DFT results

compound	symmetry	system	functional	result	experiment
SnSi<sub>5</sub> (tin silicide)	P31m, No. 157	neutral Si on the Sn site, 36-atom cell	HSE06@PBE	computed largest spacing between adjacent energy levels near the Fermi level 1.014 eV; computed HOMO-LUMO gap 1.014 eV	-
Pb5S3Se2	Immm	(010) surface, 12.2 Å film	DFT (PBEsol)	electron affinity (EA) 3.36 eV	-
zinc blende AsGa	F-43m, No. 216	-	vdW-DF-C09	volume 23.4 Å³/atom	volume = 22.59 Å³/atom (diffraction)
Co2NiSi6	I4/mmm	(100) surface, 7.5 Å film	PET-OMAD-S (machine-learned potential)	surface energy per unit area 1.83 J/m^2	-
face-centered cubic Au(110) surface	-	10.1 Å film	DFT (PBE)	average DOS within approximately ±0.2 eV of the Fermi level 0.324 states/eV per atom	-
Sb4SSeTe4	C2/m	sheet, 1 layer	r2SCAN+D3(BJ)	ionization energy 5.02 eV	-
ordered Si<sub>0.5</sub>Ge<sub>0.5</sub>(0001) surface	R-3m, No. 166	12.9 Å film, hydrogen-capped	DFT-LDA	ionization energy 4.74 eV	-
ordered Hg<sub>0.5</sub>Zn<sub>0.5</sub>Te(11-20) surface	R3m, No. 160	8.8 Å film	PET-OMAD-S (machine-learned potential)	surface energy per unit area 0.20 J/m^2	-
tetradymite-type Sb<sub>2</sub>SeTe<sub>2</sub>	-	atomically thin sheet, 3 layers	PBE+D3(BJ)	ionization energy 4.63 eV	-
IrPtGe<sub>2</sub> (iridium platinum germanide)	Pmn2<sub>1</sub>, No. 31	(100) facet, 3.7 Å film	DFT-LDA	WF 4.99 eV	-
ZnSnO<sub>3</sub> (zinc tin oxide)	C2/m, No. 12	(100) facet, 19.0 Å film	DFT (PBE)	computed direct gap E<sub>g</sub>,dir 0.607 eV	bulk ZnSnO3 (R-3): optical gap = 3.7 eV (at an unstated temperature, by optical absorption)
NaSn3	Pm-3m	-	DFT-LDA	average DOS within approximately ±0.4 eV of the Fermi level 0.457 states/eV per atom	-